| compound | space group | system | theory | remark | result | measured |
|---|---|---|---|---|---|---|
| monoclinic Mg<sub>2</sub>B<sub>2</sub>C | C2/m | - | DFT-r2SCAN | - | density of states within about 0.4 eV of the Fermi energy 0.141 states/eV per atom; modulus of rigidity (Hill average) 24.49 GPa; Hill Young's modulus E<sub>H</sub> 66.53 GPa; maximum zone-centre vibrational frequency of the computational cell 1538 1/cm; isotropic Poisson ratio (VRH) 0.358; longitudinal acoustic velocity (polycrystalline average) 7.322 km s⁻¹ | - |
| tetragonal thallium tungstate (Tl<sub>2</sub>WO<sub>4</sub>) | I-42m | - | MACE-MPA-0 (machine-learned potential) | - | lowest optical phonon frequency at Γ (imaginary shown as negative) 30.43 1/cm | - |
| orthorhombic ordered Ba<sub>0.5</sub>Sr<sub>0.5</sub>PtGe<sub>3</sub> | Amm2 | -1.5% axial strain in the [001] direction | DFT-r2SCAN | - | cell parameter a 6.457 Å; b-axis length 6.502 Å; lattice constant c 10.01 Å; crystallographic density D<sub>x</sub> 8.301 g/cm³; mean nearest-neighbor separation 2.678 Å; minimum first-shell coordination distance d<sub>min</sub> of Ge 2.491 Å | - |
| trigonal TiTa<sub>2</sub>Si<sub>3</sub>C<sub>6</sub> | P3m1 | [0001]–[11-20] shear strain: +2.4% | DFT-r2SCAN | without LO-TO splitting | top zone-centre optical mode 786 1/cm | - |
| orthorhombic hafnium germanate (HfGeO<sub>4</sub>) | Cmmm | at 10 GPa | DFT-HSE06 | - | theoretical smallest direct gap 3.594 eV | - |
| tetragonal PtVTa<sub>2</sub> | P4/mmm | - | DFT-PBEsol | - | density of states within about 0.2 eV of the Fermi energy 0.916 states/eV per atom; Fermi-surface average of v<sub>F</sub> 3.604 10⁵ m/s; intraband plasma frequency ω<sub>p</sub> (isotropic average) 5.081 eV; free-carrier plasma energy in the ab plane 5.177 eV; intraband plasma energy for polarisation parallel to the c axis 4.884 eV; orientationally averaged ρλ figure of merit 8.239 10⁻¹⁶ Ω m² | - |
| tetragonal ZnMgSr | P4/nmm | - | rev-vdW-DF2 | - | formation enthalpy -0.20 eV/atom | - |
| orthorhombic ordered ZrTe<sub>0.5</sub>Se<sub>0.5</sub> | Imma | - | DFT (LDA) | - | volume 22.0 Å^3/atom | - |
| orthorhombic Al<sub>2</sub>B<sub>3</sub>As<sub>3</sub>Sb<sub>2</sub> | Imm2 | at 4 GPa | DFT-PBEsol | - | lowest optical phonon frequency at Γ (imaginary shown as negative) 47.61 1/cm | - |
| tetragonal Pt<sub>2</sub>Mn<sub>3</sub> | P4/mmm | +1% axial strain in the [100] direction | DFT-r2SCAN | not the ground state; doubtful; without LO-TO splitting | top zone-centre optical mode 260 1/cm | - |
| orthorhombic AlInPBi | Pmm2 | - | DFT (LDA) | without LO-TO splitting | top zone-centre optical mode 365 1/cm | - |
| trigonal SnNbS<sub>2</sub>Se<sub>2</sub> | P-3m1 | biaxial ε<sub>∥</sub> = +1.2%, (0001) plane | r²SCAN+D3(BJ) | - | density of states within about 0.2 eV of the Fermi energy 0.376 states/eV per atom; elastic strain energy 3.227 meV per atom; avg. in-plane stress (+ = tension) 1.893 GPa | - |
| Ba | Im-3m | +3% biaxial strain in the (001) plane | DFT-HSE06 | - | density of states within about 0.2 eV of the Fermi energy 1.131 states/eV per atom; Fermi-surface average of v<sub>F</sub> 3.880 10⁵ m/s; elastic strain energy 4.060 meV per atom; avg. in-plane stress (+ = tension) 0.315 GPa | - |
| cubic Ni<sub>3</sub>Nb | Pm-3m | - | MS1 | - | density of states within about 0.2 eV of the Fermi energy 1.409 states/eV per atom; Fermi-surface average of v<sub>F</sub> 1.686 10⁵ m/s; spin polarization ratio near the Fermi energy 64.12 %; largest local magnetic moment (spin contribution) 0.330 Bohr magnetons | - |
| monoclinic SbNTe | P2<sub>1</sub>/c | biaxial ε<sub>∥</sub> = +1%, (001) plane | PET-OMat-S+D3(BJ) (machine-learned potential) | doubtful: it relaxed to a cell whose proportions differ from the given one's by over 8% | volume 34.0 Å^3/atom | - |
| monoclinic ordered In<sub>0.5</sub>Ga<sub>0.5</sub>As<sub>0.25</sub>P<sub>0.5</sub>Sb<sub>0.25</sub> | P2 | biaxial ε<sub>∥</sub> = -2%, (100) plane | HISS | - | theoretical energy band gap 1.06 eV | - |
| trigonal MoV<sub>2</sub>TiN<sub>4</sub> | P3m1 | - | DFT-r2SCAN | - | volume 9.2 Å^3/atom | - |
| rhombohedral ZnNiLaSi | R3m | - | DFT-PBEsol | - | elastic constant C<sub>13</sub> 59.17 GPa; elastic constant C<sub>33</sub> 117.8 GPa; elastic constant C<sub>44</sub> 34.26 GPa; intraband plasma frequency ω<sub>p</sub> (isotropic average) 4.049 eV; free-carrier plasma energy in the ab plane 4.370 eV; intraband plasma energy for polarisation parallel to the c axis 3.312 eV | - |
| rhombohedral WNa<sub>3</sub>O<sub>3</sub>F<sub>3</sub> | R3 | +1.2% axial strain in the [0001] direction | DFT-PBEsol | - | static dielectric constant ε<sub>0</sub> 6.5 | - |
| Sb2O3 | Pccn | - | DFT (LDA) | doubtful: it includes the strain energy of another functional's geometry | formation enthalpy -1.63 eV/atom | formation enthalpy = -708.6 kJ/mol (valentinite, 298.15 K) |
| tetragonal ordered Mg<sub>0.6</sub>Zn<sub>0.4</sub>O | I4/mmm | [001]–[100] shear strain: +1.8% | DFT-PBEsol | - | theoretical energy band gap 2.12 eV | - |
| tetragonal ordered SnS<sub>0.4</sub>Se<sub>0.6</sub> | I4/mmm | lattice parameters set to Pb<sub>5</sub>S<sub>2</sub>Se<sub>3</sub> values | DFT-r2SCAN | without LO-TO splitting | top zone-centre optical mode 236 1/cm | - |
| orthorhombic CdSr<sub>2</sub>Se<sub>3</sub> | Immm | - | r²SCAN+D3(BJ) | - | m<sub>h</sub>* (harmonic average over directions) 0.514 mₑ | - |
| trigonal InNaS<sub>2</sub> | P3m1 | - | MGGAC | - | m<sub>e</sub>* 0.26 mₑ | - |
| tetragonal Al<sub>4</sub>Co<sub>3</sub>Pt | P4/mmm | - | mBEEF | - | formation enthalpy -0.80 eV/atom | - |
| β-cristobalite silica | I-42d | -1% axial strain in the [110] direction | HSE06+BSE | - | ground-state direct-exciton binding energy 1.308 eV; refractive index at 589 nm including excitonic effects 1.539 | unstrained SiO2 (amorphous, fused quartz): refractive index = 1.46 (visible); unstrained SiO2 (α-quartz, P3121): exciton binding energy = 0.6 eV (single crystal, approximate, absorption edge minus first exciton peak) |
| trigonal Ni<sub>2</sub>AuPtSi<sub>2</sub> | P3m1 | - | DFT-r2SCAN | - | electrical resistivity at 300 K 16.4 μΩ cm | - |
| tetragonal ordered Mg<sub>0.75</sub>Zn<sub>0.25</sub>O | P4/mmm | - | DFT-HSE06 | - | theoretical energy band gap 4.50 eV | - |
| monoclinic calcium tungstate (CaWO<sub>4</sub>) | P2/c | - | DFT-PBEsol | without LO-TO splitting | top zone-centre optical mode 891 1/cm | CaWO4 (I41/a): highest zone-centre phonon = 911 cm⁻¹ (room-temperature Raman scattering) |
| trigonal Cu<sub>2</sub>YLaGe<sub>2</sub> | P-3m1 | - | DFT-PBEsol | without LO-TO splitting | top zone-centre optical mode 229 1/cm | - |
| tetragonal zirconium germanate (ZrGeO<sub>4</sub>) | I4<sub>1</sub>/amd | - | DFT-r2SCAN | - | formation enthalpy -2.83 eV/atom | - |
| tetragonal Na<sub>2</sub>KBP<sub>2</sub> | I4/mmm | - | DFT-PBEsol | - | volume 25.4 Å^3/atom | - |